indium phosphide, structure relaxed with r2SCAN+rVV10 | G0W0 from r²SCAN | calculated Eg (direct) 1.45 eV; vs observed: band gap = 1.34 eV (zincblende, 300 K, direct)
Y3Sc2Al3O12 garnet | r²SCAN0 | ΔEf -3.79 eV atom⁻¹
orthorhombic LaFeO3 [Pnma] | revPBE+D3 | volume per atom 12.2 Å^3/atom; vs observed: volume = 12.14 Å³/atom (275 K, diffraction)
boron subphosphide [R-3m, no. 166] | B3LYP | calculated band gap 3.72 eV; vs observed: band gap = 3.4 eV (rhombohedral, 298 K, indirect)
barium chromate [Pnma, no. 62] | r²SCAN+D3 | elastic stiffness coefficient c33 110 GPa | elastic stiffness coefficient c44 2.8 GPa | elastic stiffness coefficient c66 20.4 GPa
BiCdClO2 [P21/m, no. 11] | r²SCAN+D4 | lattice parameter along the a axis 6.063 Å | unit-cell edge length b 4.139 Å | c-axis length 7.595 Å | angle between the a and c axes 101.39 deg; vs observed: a = 7.588, b = 4.14, c = 6.059 Å (293 K, powder X-ray diffraction, on the paper's own axes)
Bi7O5F11 [C2] | revTPSS | volume per atom 15.0 Å^3/atom; vs observed: volume = 14.85 Å³/atom (293 K, diffraction)
rocksalt barium oxide [Fm-3m, no. 225] | vdW-DF3-opt2 | volume per atom 21.0 Å^3/atom
CuK2NbS4 [Fddd, no. 70] | SCAN | lattice parameter along the a axis 5.516 Å | unit-cell edge length b 13.118 Å | c-axis length 23.123 Å; vs observed: a = 5.585, b = 13.132, c = 23.126 Å (diffraction, on the paper's own axes)
chalcopyrite CdGeP2 [I-42d], on the r2SCAN structure | PBE0 | calculated band gap 2.29 eV; vs observed: band gap = 1.72 eV
α-cadmium sulfate | revPBE | volume per atom 13.8 Å^3/atom; vs observed: volume = 12.12 Å³/atom (diffraction)
α-bismuth triborate | BLYP (remark: it relaxed far from the starting structure) | calculated Eg (direct) 4.12 eV
double perovskite CaO6Sr2W [P21/c, no. 14], at the r2SCAN geometry | QSGW | calculated band gap 6.42 eV; vs observed: optical gap = 3.6 eV (at room temperature, from the onset of optical absorption)
NaOsO3 [Pnma] | revPBE | elastic stiffness coefficient c33 248 GPa | elastic stiffness coefficient c44 67.9 GPa | elastic stiffness coefficient c66 70.2 GPa
reedmergnerite (BNaO8Si3) | vdW-DF3-opt2 | lattice parameter along the a axis 6.838 Å | unit-cell edge length b 7.195 Å | c-axis length 7.463 Å | unit-cell parameter α 115.65 deg | angle between the a and c axes 100.64 deg | unit-cell parameter γ 106.88 deg; vs observed: a = 7.839, b = 12.373, c = 6.807 Å (triclinic feldspar, B ordered in T1o, single crystal, 300 K, C-1 setting, single-crystal X-ray diffraction, on the paper's own axes)
yellow-phase cesium tin iodide [Pnma, no. 62] | r²SCAN+rVV10 | calculated band gap 2.30 eV
B19 PdTi | DFT-PBE | volume per atom 15.7 Å^3/atom; vs observed: PdTi (Pm-3m): volume = 16.08 Å³/atom (diffraction)
potassium ferrite [Pbca, no. 61] | DFT (r2SCAN) | m_spin(Fe) 3.50 μB; vs observed: ordered moment = 3.91 μB (for Fe, neutron powder diffraction)
pseudo-hollandite Cr5Se8Tl | vdW-DF2 | calculated band gap 0.15 eV
kesterite CZTS | AM05 | volume per atom 19.5 Å^3/atom; vs observed: volume = 20.02 Å³/atom (293 K, diffraction)
Rh2S3 [Pbcn] | optB88-vdW | lattice parameter along the a axis 8.568 Å | unit-cell edge length b 6.053 Å | c-axis length 6.203 Å; vs observed: a = 8.462, b = 5.985, c = 6.138 Å (diffraction, on the paper's own axes)
L21 InPd2Ti | LAK | lattice parameter along the a axis 6.520 Å; vs observed: a = 6.365 Å
B4Be4Na2O11 [P1, no. 1] | hybrid DFT (HSE06) | volume per atom 9.6 Å^3/atom
α-Li2IrO3 [C2/m] | AM05 | lattice parameter along the a axis 5.299 Å | unit-cell edge length b 8.406 Å | c-axis length 5.161 Å | angle between the a and c axes 110.44 deg; vs observed: a = 5.17, b = 8.937, c = 5.123 Å (powder XRD, on the paper's own axes)